First-principles data

1. Al3P2As (Cc): GFN1-xTB (tight binding) incompressibility 69 GPa
2. SnPdTh (F-43m): SevenNet-l3i5 (machine-learned potential) incompressibility 90 GPa
3. h-BN (P63/mmc), started as P63/mmc: GFN1-xTB (tight binding) incompressibility 127 GPa [expt.: bulk modulus = 25.6 GPa (hexagonal layered, AA' stacking)]
4. AlBNP (P3m1): MACE-MPA-0 (machine-learned potential) incompressibility 127 GPa
5. AuTlP2 (R3m): MACE-MPA-0 (machine-learned potential) incompressibility 55 GPa
6. AlScIn2O6 (P-6m2): DFT (PBEsol) incompressibility 179 GPa
7. CoMo (Pm-3m): r2SCAN meta-GGA (remark: not the ground state; doubtful) incompressibility 236 GPa
8. Al6Pt3Co (P3m1): SevenNet-0 (machine-learned potential) incompressibility 134 GPa
9. Ru2Ta4C3N3 (P-62m): SevenNet-l3i5 (machine-learned potential) incompressibility 175 GPa
10. yttrium orthoniobate (P2_1/c): SevenNet-l3i5 (machine-learned potential) incompressibility 166 GPa
11. Ga3ScCu4O8 (P-3m1): MACE-MPA-0 (machine-learned potential) incompressibility 124 GPa
12. Ti2N2S (Cmc2_1): SevenNet-l3i5+D3(BJ) (machine-learned potential) incompressibility 39 GPa
13. MoNaSe3 (Pm-3m): PET-MAD-S 1.6 (machine-learned potential) incompressibility 68 GPa
14. MoCrN2 (P3m1): SevenNet-0 (machine-learned potential) incompressibility 311 GPa
15. B2 NiMn (Pm-3m): DFT (PBEsol) incompressibility 176 GPa
16. Ti3Zn5 (P4/mmm): PET-OMat-S (machine-learned potential) incompressibility 98 GPa
17. NiIrSi2 (Pmn2_1): MACE-MPA-0 (machine-learned potential) incompressibility 191 GPa
18. hexagonal diamond Si (P63/mmc): DFT (PBE) incompressibility 89 GPa [expt.: Si (Fd-3m): bulk modulus = 97.8 GPa]
19. GeSi3C4 (P3m1), lattice parameters set to PbSi3C4 values: DFT (PBEsol) incompressibility 129 GPa
20. InGaAl2O6 (R3): DFT-LDA incompressibility 219 GPa
21. PbSnBr4 (R-3m): DFT-LDA incompressibility 24 GPa
22. Cd2STe (P3m1): DFT (PBEsol) incompressibility 48 GPa
23. SnCuAg2 (I-4m2): MACE-MPA-0 (machine-learned potential) incompressibility 73 GPa
24. K2Ca2AsBi (P4mm), lattice parameters set to K2Ca2AsSb values: DFT (PBE) incompressibility 21 GPa
25. CdI2-type magnesium dibromide: DFT-LDA incompressibility 25 GPa
26. Mg6STe5 (Cm): PET-OMat-S (machine-learned potential) incompressibility 36 GPa
27. InBPSb (R3m): r2SCAN meta-GGA incompressibility 77 GPa
28. wurtzite indium monoantimonide: DFT (PBE) incompressibility 37 GPa [expt.: InSb (zincblende, F-43m): bulk modulus = 48 GPa (low-temperature limit)]
29. AuAgZn2 (Fm-3m): r2SCAN meta-GGA incompressibility 124 GPa
30. InIrPt2 (P4/mmm): DFT (PBEsol) incompressibility 247 GPa
31. Ti4WCN4 (P3m1): PET-OMat-S (machine-learned potential) incompressibility 266 GPa
32. SnZnNa2O4 (C222_1): MACE-MPA-0+D3(BJ) (machine-learned potential) incompressibility 53 GPa